First-principles data

chalcopyrite CuAlTe<sub>2</sub> (r2SCAN+rVV10 optimized structure) was studied in r2SCAN+rVV10 with independent particles and HSE06's gap, where absorption reaches 1 per μm, where its calculated optical bandgap equals 2.36 eV. Experiment gives CuAlTe2 (I-42d) a band gap of 2.18 eV (single crystal, 80 K, absorption edge from transmission and reflection).